DFT results

FeAlO3 (R32) by PET-OMat-S (machine-learned potential) → G_H 107.4 GPa, Young's modulus (Voigt–Reuss–Hill average) 275.1 GPa, Poisson's ratio (Voigt–Reuss–Hill average) 0.281, longitudinal sound velocity v_l (polycrystalline) 8.843 km/s, transverse acoustic velocity v_T in polycrystalline form 4.881 km/s, θ_D from the mean sound velocity 760.9 K
wurtzite indium(III) antimonide by PET-MAD-S 1.6 (machine-learned potential) → G_H 20.39 GPa, Young's modulus (Voigt–Reuss–Hill average) 52.93 GPa, single-crystal elastic constant C11 73.55 GPa, single-crystal elastic constant C12 32.64 GPa, single-crystal elastic constant C13 23.66 GPa, single-crystal elastic constant C33 86.32 GPa; vs measured: InSb (F-43m): shear modulus = 23 GPa (isotropic average); InSb (zincblende, F-43m): Young's modulus = 61.9 GPa (isotropic polycrystal average)
Si3Sb4 (P63) by SevenNet-0 (machine-learned potential) → G_H 7.91 GPa, Young's modulus (Voigt–Reuss–Hill average) 22.01 GPa, energy per atom referenced to the P63/m structure -6.97 meV/atom
AlB2-type magnesium diboride (P6/mmm) by SevenNet-0 (machine-learned potential) → G_H 72.09 GPa, Young's modulus (Voigt–Reuss–Hill average) 185.4 GPa, single-crystal elastic constant C11 359.0 GPa, single-crystal elastic constant C12 127.3 GPa, single-crystal elastic constant C13 50.60 GPa, single-crystal elastic constant C33 202.2 GPa; vs measured: shear modulus = 115.6 GPa (polycrystal, 295 K, resonant ultrasound spectroscopy), Young's modulus = 385 GPa (single crystal, 60 mN load, inclusion grains in sintered sample, nanoindentation)
Ba6PtSnO2 (P4/mmm) by SevenNet-0 (machine-learned potential) → G_H 14.51 GPa, Young's modulus (Voigt–Reuss–Hill average) 39.32 GPa, single-crystal elastic constant C11 63.89 GPa, single-crystal elastic constant C12 35.86 GPa, single-crystal elastic constant C13 35.12 GPa, single-crystal elastic constant C33 65.23 GPa
Al2TaNbO8 (Cm) by MACE-MPA-0 (machine-learned potential) → G_H 73.49 GPa, Young's modulus (Voigt–Reuss–Hill average) 192.3 GPa, Poisson's ratio (Voigt–Reuss–Hill average) 0.308, longitudinal sound velocity v_l (polycrystalline) 7.174 km/s, transverse acoustic velocity v_T in polycrystalline form 3.777 km/s, θ_D from the mean sound velocity 545.5 K
Cu2ScAlO4 (P2/m) by MACE-MPA-0 (machine-learned potential) → G_H 58.20 GPa, Young's modulus (Voigt–Reuss–Hill average) 154.3 GPa, Poisson's ratio (Voigt–Reuss–Hill average) 0.326, longitudinal sound velocity v_l (polycrystalline) 6.947 km/s, transverse acoustic velocity v_T in polycrystalline form 3.532 km/s, θ_D from the mean sound velocity 519.1 K
MgHgSe2 (P-4m2) by CHGNet 0.3.0 (machine-learned potential) → G_H 5.90 GPa, Young's modulus (Voigt–Reuss–Hill average) 16.89 GPa, single-crystal elastic constant C11 55.43 GPa, single-crystal elastic constant C12 31.01 GPa, single-crystal elastic constant C13 37.66 GPa, single-crystal elastic constant C33 48.86 GPa
2H-aluminium phosphide by PBEsol → G_H 44.31 GPa, Young's modulus (Voigt–Reuss–Hill average) 113.6 GPa, single-crystal elastic constant C11 152.3 GPa, single-crystal elastic constant C12 61.01 GPa, single-crystal elastic constant C13 45.70 GPa
Ga2AlBAs4 (Pm) by PET-OMat-S+D3(BJ) (machine-learned potential) → G_H 47.33 GPa, Young's modulus (Voigt–Reuss–Hill average) 118.0 GPa
wurtzite gallium(III) phosphide (P6_3mc) by vdW-DF-C09 → G_H 49.11 GPa, Young's modulus (Voigt–Reuss–Hill average) 122.0 GPa, single-crystal elastic constant C11 153.6 GPa, single-crystal elastic constant C12 51.35 GPa, single-crystal elastic constant C13 31.57 GPa; vs measured: GaP (F-43m): shear modulus = 55.3 GPa (isotropic average of measured elastic constants), Young's modulus = 142 GPa
Ga2CO (P3m1) by SevenNet-l3i5 (machine-learned potential) → G_H 53.53 GPa, Young's modulus (Voigt–Reuss–Hill average) 141.7 GPa, single-crystal elastic constant C11 240.1 GPa, single-crystal elastic constant C12 136.2 GPa, single-crystal elastic constant C13 79.74 GPa, single-crystal elastic constant C33 171.8 GPa
HfVN2 (P-6m2) by SevenNet-0 (machine-learned potential) → G_H 84.65 GPa, Young's modulus (Voigt–Reuss–Hill average) 228.6 GPa, single-crystal elastic constant C11 358.7 GPa, single-crystal elastic constant C12 179.2 GPa, single-crystal elastic constant C13 179.2 GPa, single-crystal elastic constant C33 530.5 GPa
Mg2Cd3SeTe4 (R3m) by PET-OMAD-S+D3(BJ) (machine-learned potential) → G_H 11.34 GPa, Young's modulus (Voigt–Reuss–Hill average) 31.30 GPa, Poisson's ratio (Voigt–Reuss–Hill average) 0.380, longitudinal sound velocity v_l (polycrystalline) 3.370 km/s, transverse acoustic velocity v_T in polycrystalline form 1.481 km/s, θ_D from the mean sound velocity 157.9 K
ScInN2 (R-3m) by SevenNet-0 (machine-learned potential) → G_H 80.51 GPa, Young's modulus (Voigt–Reuss–Hill average) 208.4 GPa, single-crystal elastic constant C11 298.7 GPa, single-crystal elastic constant C12 124.6 GPa, single-crystal elastic constant C13 99.67 GPa, single-crystal elastic constant C33 277.6 GPa
ZnCdGaSc3O8 (R3m) by MACE-MPA-0 (machine-learned potential) → G_H 56.42 GPa, Young's modulus (Voigt–Reuss–Hill average) 150.3 GPa, single-crystal elastic constant C11 244.2 GPa, single-crystal elastic constant C12 114.4 GPa, single-crystal elastic constant C13 95.38 GPa, single-crystal elastic constant C33 246.2 GPa